First-principles data

Compound & Space group & System & Theory & Remark & Result & expt. \\
\hline
In$_2$SeS & Cm, No. 8 & -1% uniaxial strain along [010] & MACE-MPA-0+D3(BJ) (machine-learned potential) & - & cell volume per atom 24.8 Å³/atom & - \\
ZrAlGa$_2$ & P4/mmm, No. 123 & - & DFT-HSE06 & - & formation enthalpy -0.52 eV per atom & - \\
NbRhAg$_2$ & P4/mmm, No. 123 & - & DFT (LDA) & - & calculated band gap 0.00 eV & - \\
alpha-Sr$_2$CrO$_4$ & - & - & DFT-PBEsol & - & cell volume per atom 12.6 Å³/atom & Sr2CrO4 (Pna21): volume = 14.80 Å³/atom (diffraction) \\
Cr2S3Se & P3m1 & at 8 GPa & DFT (LDA) & - & cell volume per atom 14.2 Å³/atom & - \\
LaNiP & I4$_1$md, No. 109 & - & DFT-r2SCAN & - & lowest zone-center optical phonon frequency (negative if imaginary) 93.23 cm-1 & - \\
Ti$_2$SnN & R-3m, No. 166 & - & DFT-HSE06 & without LO-TO splitting & top zone-centre optical mode 602 cm-1 & - \\
TaMo$_5$ & Cmmm, No. 65 & +2% biaxial strain in the (001) plane & r2SCAN+SOC & - & cell volume per atom 16.3 Å³/atom & - \\